Q: What does DFT (r2SCAN) give for AgSbF₄ (P4/mmm)?
A: The density is 5.787 g/cm³, the mean distance to the nearest neighbour is 2.362 Å, the lattice constant a is 3.875 Å, the lattice constant c is 5.839 Å and the mean distance from the Sb site to its 8 nearest neighbours is 2.329 Å.

Q: What does DFT (PBEsol) give for TlCuSe₂ (I-42d)?
A: The volume is 25 Å³ per atom.
Measurements on it find a volume of 24.81 Å³/atom (diffraction).

Q: What does DFT (PBEsol) give for InSc₄GaN₆ (P3m1)?
A: The volume is 11 Å³ per atom.

Q: What does DFT (r2SCAN) give for NiFe₅ (P4/mmm) (uniaxial strain ∥ [001]: +3%) (remark: not the ground state; without LO-TO splitting)?
A: The highest zone-center phonon is 270 cm⁻¹.

Task: estimate the PET-OMat-S (machine-learned potential) result for TiPSe (Immm).
Answer: formation energy -0.9 eV per atom

Q: What does PBEsol+D4+SOC give for Ga₄PAsSb₂ (Pmm2)?
A: The lowest optical phonon at the zone centre (negative if imaginary) is 44.00 cm⁻¹.

Task: estimate the DFT-LDA result for BiMg₂Na₃O₆ (C2/m).
Answer: formation energy -2.0 eV per atom

Task: estimate the DFT (PBEsol) result for SnRh₅ (Cmmm).
Answer: bulk modulus 250 GPa

Task: estimate the TASK result for GaCuSeTe (Cc).
Answer: calculated band gap 1.1 eV
Experiment gives GaCuSeTe (I-42d) a band gap of 1.4 eV (film, optical transmittance and reflectance).

Task: estimate the sX-LDA result for Al₂GaB₂P₅ (R3m) (at the lattice parameters of GaAl₂B₂As₅).
Answer: calculated smallest direct gap 1.118 eV

Q: What does hybrid DFT (HSE06) give for Ga₂CuAuTe₂Se₂ (C2)?
A: The calculated band gap is 0.4 eV.

Task: estimate the DFT (r2SCAN) result for PtV₂Si₂ (Immm) (at the lattice parameters of V₂NiSi₂).
Answer: lowest optical phonon at the zone centre (negative if imaginary) 105.4 cm⁻¹

Q: What does PET-OMAD-S (machine-learned potential) give for V2IrC (R3m) (remark: without LO-TO splitting)?
A: The highest zone-center phonon is 733 cm⁻¹.

Task: estimate the BEEF-vdW result for SnSe₂ (R-3m) (remark: without LO-TO splitting).
Answer: highest zone-center phonon 237 cm⁻¹

Task: estimate the SevenNet-0 (machine-learned potential) result for Au₂ScLaO₆ (P2/m).
Answer: volume 15 Å³ per atom

Task: estimate the HSEsol result for Al4N3P (P3m1) (remark: without LO-TO splitting).
Answer: highest zone-center phonon 799 cm⁻¹